Calculated properties

Task: estimate the GFN1-xTB (tight binding) result for bronze-phase titanium dioxide (+3% biaxial strain in the (001) plane) (remark: doubtful).
Answer: electron effective mass m* 2.84 m_0
In the lab, unstrained TiO2 (anatase, I41/amd) shows an electron mass of 1 m_e (single crystal).

Task: estimate the HSE06@PBE result for HfSnO$_{4}$ (R$\bar{3}$m) (at 7.5 GPa).
Answer: computed electronic band gap 4.15 eV

Q: What does HSE06@PBE give for Ga$_{3}$AlN$_{4}$ (P$\bar{4}$3m) (-1% uniaxial strain along [111])?
A: The computed electronic band gap is 3.65 eV.
Measurements on Al0.25Ga0.75N (alloy) find an optical gap of 4.2 eV (film, nanostructure, 10 K, approximate absorption edge, waveguide layer in GaN quantum dot heterostructure, photoluminescence excitation).

Task: estimate the r²SCAN result for TiN (titanium nitride) (P$\bar{6}$m2) (on the lattice of WN).
Answer: net magnetic moment μ 0.44 Bohr magnetons per atom

Q: What does PBE give for Pt$_{2}$MnGa (Fm$\bar{3}$m) (remark: doubtful: the cell is unstable against strain in DFT)?
A: The elastic modulus C$_{11}$ is 137.2 GPa, the elastic modulus C$_{12}$ is 192.5 GPa and the elastic modulus C$_{44}$ is 67.24 GPa.

Q: What does LDA give for TaNbO4 (P-421m) (remark: doubtful: it includes the strain energy of another functional's geometry)?
A: The heat of formation is -3.11 eV per atom.

Task: estimate the PBEsol result for BiAlS3 (R3c) (at 1.5 GPa).
Answer: volume 20.5 A^3/atom

Q: What does PBE+D3 give for CdZn$_{3}$S$_{4}$ (P$\bar{4}$3m)?
A: The volume is 20.8 A^3/atom.

Task: estimate the PBEsol result for ZrTiO$_{4}$ (zirconium titanate) (Pc) (remark: doubtful).
Answer: electron effective mass m* 1.86 m_0

Q: What does r²SCAN give for In$_{3}$AlN$_{4}$ (Pm) (-0.75% biaxial strain in the (100) plane)?
A: The computed E$_{g}$ (direct) is 0.736 eV.

Q: What does PET-MAD-S 1.6 (machine-learned potential) give for CdZnTe$_{2}$ (Pmm2) (+1% biaxial strain in the (001) plane)?
A: The energy relative to the unstrained structure is 1.000 meV atom⁻¹ and the average in-plane stress (tensile positive) is 0.494 GPa.

Q: What does vdW-DF2 give for InBN$_{2}$ (Pmm2)?
A: The electron effective mass m* is 0.25 m_0.

Task: estimate the PBE result for Cr2B2C (Cmcm).
Answer: volume 7.8 A^3/atom

Task: estimate the r²SCAN result for Ta$_{3}$W$_{3}$N$_{4}$ (P4mm) (+2.25% uniaxial strain along [001], other dimensions held).
Answer: density of states N(E) averaged over approximately E$_{F}$ ± 0.2 eV 0.252 states/eV per atom, energy relative to the unstrained structure 8.662 meV atom⁻¹ and uniaxial tensile stress (negative in compression) 10.42 GPa

Q: What does MACE-MPA-0 (machine-learned potential) give for CrMnO$_{4}$ (Cmmm) (remark: without LO-TO splitting)?
A: The highest optical phonon frequency at Γ is 638 cm^-1.

Q: What does PBE give for Y$_{2}$CoSb$_{2}$ (P6$_{3}$/mmc)?
A: The maximum site-projected spin moment is 0.980 μB.

Task: estimate the optB88-vdW result for trigonal selenium (-0.8% biaxial strain in the (0001) plane).
Answer: energy relative to the unstrained structure 0.387 meV atom⁻¹ and average in-plane stress (tensile positive) -0.233 GPa

Q: What does r2SCAN+D3(BJ) give for a two-dimensional (2D) nanosheet of BN (boron nitride) (remark: without LO-TO splitting)?
A: The highest optical phonon frequency at Γ is 1365 cm^-1.

Task: estimate the rev-vdW-DF2 result for FeCl$_{2}$ (ferrous chloride) (C2/m) (remark: not the ground state; doubtful).
Answer: density of states N(E) averaged over approximately E$_{F}$ ± 0.4 eV 0.934 states/eV per atom

Q: What does MEAM (force field) give for MnFeNi$_{2}$ (Pmmm) (+1% biaxial strain in the (001) plane)?
A: The energy relative to the unstrained structure is 2.143 meV atom⁻¹ and the average in-plane stress (tensile positive) is 2.922 GPa.

Task: estimate the PBEsol result for L11 CoPt (R-3m) (spins alternating (10-11) planes).
Answer: density 16.26 g/cm³ and average nearest-neighbor distance 2.600 Å
Measurements on CoPt (P4/mmm) find a density of 15.5 g/cm³ (equiatomic permanent-magnet alloy).

Task: estimate the PBE result for NbZrC$_{2}$ (P4/nmm) (remark: doubtful: it includes the strain energy of another functional's geometry).
Answer: heat of formation -0.77 eV per atom

Task: estimate the PBEsol result for Pb$_{2}$ZrTiO$_{6}$ (PZT 50/50) (R3m).
Answer: relative energy vs. the P4/mmm polymorph -42.08 meV atom⁻¹

Q: What does PBEsol give for Zr3Si3N8 (P-6)?
A: The heat of formation is -1.17 eV per atom.

Task: estimate the PBEsol result for Sn$_{13}$Si$_{3}$ (P3m1).
Answer: density 5.312 g/cm³, average nearest-neighbor distance 2.716 Å, lattice parameter a 4.468 Å, lattice parameter c 29.43 Å and mean Sn-site bond distance (CN = 4) 2.773 Å

Q: What does HSE06 give for NaInI$_{2}$O$_{6}$ (Pc) (on the lattice of NaLiI2O6)?
A: The computed E$_{g}$ (direct) is 1.858 eV.

Task: estimate the SCAN result for TaSiC$_{2}$ (P3m1).
Answer: volume 12.2 A^3/atom

Q: What does LDA give for stannite-type copper zinc germanium selenide (+1% biaxial strain in the (001) plane)?
A: The volume is 20.9 A^3/atom.
When unstrained Cu2ZnGeSe4 (I-42m) is measured, the volume is 21.73 Å³/atom (diffraction).

Q: What does PBE give for SrCaTiO$_{4}$ (I4mm) (-3% biaxial strain in the (001) plane, other dimensions held) (remark: doubtful)?
A: The electron effective mass m* is 0.57 m_0.

Q: What does r²SCAN give for Si$_{11}$C (Cm) (+4.5% shear strain between [010] and [001])?
A: The average nearest-neighbor distance is 2.199 Å, the minimum distance from Si to its nearest neighbors is 1.976 Å and the distance from silicon to the furthest atom in its first coordination sphere is 2.443 Å.

Task: estimate the LDA result for cubic strontium fluoride (Fm$\bar{3}$m) (+1.6% biaxial strain in the (110) plane).
Answer: volume 15.4 A^3/atom
Measurements on unstrained SrF2 (Fm-3m) find a volume of 15.54 Å³/atom (diffraction).

Task: estimate the r²SCAN result for half-Heusler ErNiSb (-0.75% biaxial strain in the (001) plane).
Answer: net magnetic moment μ 1.00 Bohr magnetons per atom